First-principles data

Formula; Symmetry; Case; Theory; Remark; Result; lab value
ordered K2NaAlAs0.5P1.5; Cm; -; DFT (PBEsol); doubtful: it includes the strain energy of another functional's geometry; formation energy from the elements -0.6 eV atom⁻¹; -
ordered BiSbS1.5TeSe0.5; Cm; -; HSE06@PBE; -; theoretical minimum vertical band gap 0.868 eV; -
Mg5ZnO6; Cmmm; Au substituting for Mg (site 3 of 3), 1 in 20; SevenNet-0+D3(BJ) (machine-learned potential); -; substitution energy 7.1 eV; -
WSnLi8O8; P-1; -; MACE-MPA-0 (machine-learned potential); -; cell volume per atom 12 Å3/atom; -
HgZn2S2Se; Imm2; (100) surface, 5.9 Å film; DFT (PBEsol); -; theoretical E_gap 1.6 eV; -
ordered Hf0.5Ti0.5Se2; P-3m1; point defect O(i)×, 24-atom cell, chemical potentials of the pure elements; SevenNet-l3i5 (machine-learned potential); doubtful: it includes the strain energy of another functional's geometry; defect formation energy -1.5 eV; -
BaCaRuO4; I4mm; -; r2SCAN meta-GGA; -; net magnetization 0.3 μB per atom; -
Mo4S5Se3; P3m1; Bi substituting for Mo (site 1 of 4), 1 in 12; r2SCAN meta-GGA; doubtful: it includes the strain energy of another functional's geometry; substitution energy 5.6 eV; -
Ga2CS; R3m; point defect Cd(Ga) (3-fold site), 1 of 14 replaced; DFT (PBEsol); doubtful: the moment doesn't fit the electron count, so bands are partly filled on this k-mesh; "total spin moment per cell 0.552 μ_B; max. atomic spin moment ms 0.055 μ_B"; -
ordered Sn0.5Ge0.5O2 (001) surface; I4_1/a; 10.7 Å slab; DFT (PBE); -; conduction band minimum below the vacuum level 6.4 eV; -
Sn3Si5; P3m1; Mg substituting for Si (site 3 of 5), 1 in 20; DFT (PBE); -; DOS near EF (about ±0.4 eV) 0.146 states/eV per atom; -
anatase TiO2; -; -; SevenNet-l3i5+D3(BJ) (machine-learned potential); -; cell volume per atom 12 Å3/atom; volume = 11.35 Å³/atom (298 K, diffraction)
ordered MoSSe0.5Te0.5; P3m1; point defect V(S)× (site 1 of 2), 24-atom supercell; DFT-LDA; -; "total spin moment per cell 0.000 μ_B; max. atomic spin moment ms 0.000 μ_B"; -
ordered Ge0.5Si0.5O2; Pmn2_1; point defect N(O) (next to 1 Ge and 2 Si), 12.5% N-doped; HSE06@PBE; -; "theoretical electronic gap between occupied and empty levels 2.660 eV; total spin moment per cell 1 μ_B; max. atomic spin moment ms 0.303 μ_B"; -
MgH2O2; -; sheet; DFT (PBEsol); -; ionization potential (IP) 4.4 eV; -
BiSbSe3 (100) surface; Pnma; 5.8 Å slab; DFT (PBE); -; conduction band minimum below the vacuum level 4.5 eV; -
ordered Zn0.5Cd0.5O; P4/mmm; -; DFT (PBE); -; cell volume per atom 12 Å3/atom; -
MoGeSi; Cmcm; -; MACE-MPA-0 (machine-learned potential); -; "shear modulus (VRH average) 148.2 GPa; E_VRH 352.3 GPa"; -
Ge4InBiSb2Te10; Pm; -; DFT (PBE); -; "ρ 5.962 g/cm³; mean nearest-neighbour distance 2.827 angstrom; unit cell dimension a 9.815 angstrom; cell parameter along the b axis 6.130 angstrom; c lattice constant 9.890 angstrom; conventional unit cell angle β 92.83 degrees"; -
TiHf2Se6; C2/m; -; rev-vdW-DF2; -; DOS near EF (about ±0.2 eV) 0.158 states/eV per atom; -
AlScO3; R-3; -; DFT-LDA; -; "lowest ω_opt(Γ) (< 0 if imaginary) 242.4 cm^-1; average high-frequency dielectric constant 4.167; isotropically averaged refractive index n(λ → ∞) 2.041; ne − no -0.060"; -
Ti2Hf2CN3; Pmm2; point defect V(Hf)× (site 1 of 2), 32-atom supercell; DFT (PBE); -; DOS near EF (about ±0.4 eV) 0.309 states/eV per atom; -
gamma-InSe; R3m; 2D sheet, number of layers: 1; PBE+D3(BJ); -; formation energy from the elements -0.4 eV atom⁻¹; -
BAs; P-6m2; point defect Ge(As) (site 1 of 2), 12.5% Ge-doped; rev-vdW-DF2; -; "unit cell dimension a 3.402 angstrom; c lattice constant 7.182 angstrom; mean dopant-site bond length (CN = 3) 1.970 angstrom; relative change in volume per atom -1.837 %"; -
ordered Hf0.5Zr0.5O2; -; slab cut parallel to the (010) plane, film thickness ~10 Å, plane indexed on the ordered lattice, S replacing the outermost O atoms; HSE06@PBE; -; ionization potential (IP) 7.7 eV; -
HfTiO4; I41/a; -; PBE0; -; theoretical E_gap 5.6 eV; HfTiO4 (orthorhombic, Pbcn): optical gap = 3.42 eV (nanostructure, nanocrystalline sputtered film, allowed indirect transition, optical transmission)
W4GaS8; F-43m; (001) surface, 9.8 Å film; revPBE; -; theoretical E_gap 0.0 eV; -
LuYSe2F2 (11-20) surface; R-3m; 8.1 Å slab; DFT (PBE); -; conduction band minimum below the vacuum level 3.0 eV; -
Mo3Te4Se2; -; sheet; PET-OMAD-S (machine-learned potential); -; formation energy from the elements -0.4 eV atom⁻¹; -
spinel SnZn2O4; Fd-3m; -; HSE06@PBE; -; theoretical E_gap 2.3 eV; -
B2 MgAu; Pm-3m; -; DFT-LDA; doubtful: it includes the strain energy of another functional's geometry; formation energy from the elements -0.6 eV atom⁻¹; -
ordered Zr0.5Ti0.5Se1.5Te0.5; Pm; 2D sheet, number of layers: 1; r2SCAN+D3(BJ); doubtful: differences from other cells or methods may come from unequal k-meshes, smearings or other settings; DOS near EF (about ±0.2 eV) 0.159 states/eV per atom; -